Formula; Method; Calculated Eg (direct) [eV]; experiment
brannerite-type zinc metavanadate; WC; 2.271; smallest direct gap = 2.6 eV (powder, diffuse reflectance)